compound; symmetry; system; method; computed widest band gap in the vicinity of the Fermi level [eV]; computed ε(lowest unoccupied) − ε(highest occupied) [eV]; lab value
magnesium aluminate spinel; -; Pb_{Mg} center, 1-in-8 replacement; r²SCAN; 3.631; 3.631; -
B1 potassium bromide; -; -; HSE06; 5.613; 5.613; band gap 7.4 eV
CdZn5Se6; Cm; -; DD-r²SCANH; 2.595; 2.595; CdZn5Se6 (alloy, F-43m): band gap 2.43 eV (295 K, free-exciton photoluminescence)
ordered Hg₀.₂₅Zn₀.₇₅S₀.₂₅Te₀.₇₅; Amm2; neutral Va_{Te} center (next to 4 Zn), supercell size: 32 atoms; TASK; 0.846; 0.846; -